Computed values

monoclinic Ga2In2SbAs3 [No. 8] by HSEsol+SOC -> harmonic average of the effective mass of holes over crystal directions 0.063 m_0
hexagonal V2GeN [No. 194] by HSE06 -> calculated bandgap 0.00 eV [experimental value: band gap = 0 eV (metallic, no gap)]
trigonal NaRbTeI6 [No. 149] by PET-MAD-S 1.6 (machine-learned potential) (remark: doubtful: it relaxed to a cell whose proportions differ from the given one's by over 8%) -> Hill-averaged shear modulus G_H 4.31 GPa, VRH Young's modulus 11.17 GPa, elastic stiffness c11 14.89 GPa, elastic stiffness c12 6.46 GPa, elastic stiffness c13 6.76 GPa, elastic stiffness c33 12.47 GPa
monoclinic LiNa3Cs2AsP [No. 6] by CAM-B3LYP -> V/N 31.4 Å^3/atom
tetragonal TiAg2MgS4 [No. 121] by r²SCAN+D3(BJ) -> calculated bandgap 1.41 eV
orthorhombic PbSnSi [No. 44] by PBEsol -> calculated bandgap 0.00 eV
monoclinic Al2Ga3N4P [No. 8] by HSE06 -> calculated bandgap 1.32 eV
SrPd2In [P63/mmc] by HSE06 (remark: without LO-TO splitting) -> top zone-centre optical mode 177 1/cm
rhombohedral ZrNiO3 [No. 148], +1% isotropic strain within the (10-10) plane by LDA -> largest atomic spin magnetic moment 1.514 μB
rhombohedral Cd4HgS2Se3 [No. 160] by PET-OMat-S (machine-learned potential) -> lowest zone-center optical phonon frequency (negative if imaginary) 21.35 1/cm, mean κ_lat (T = 300 K) 2.285 W/m·K, κ_lat ⊥ c at 300 K 2.498 W/m·K, lattice thermal conductivity (κ_xx + κ_yy + κ_zz)/3 at 300 K with one isotope per element 2.310 W/m·K
monoclinic Rb4SiCN4 [No. 12] by r²SCAN (remark: without LO-TO splitting) -> top zone-centre optical mode 1959 1/cm
tetragonal Pt5Ti3 [No. 123] by r²SCAN+SOC -> calculated bandgap 0.00 eV
hexagonal PdZrGe [No. 189] by AM05 -> formation energy -0.95 eV/atom
trigonal TiBaAs2O8 [No. 147] by HSE06 -> calculated minimum direct band gap 4.895 eV
Ti4O [Pm-3m] by MACE-MPA-0 (machine-learned potential) -> polycrystalline longitudinal sound velocity 6.501 km s⁻¹, v_t (polycrystal) 3.223 km s⁻¹, elastic Debye temperature θ_D 448.6 K
orthorhombic Ir3Mn3Mo3SiGe2 [No. 44] by r²SCAN (remark: doubtful) -> V/N 13.8 Å^3/atom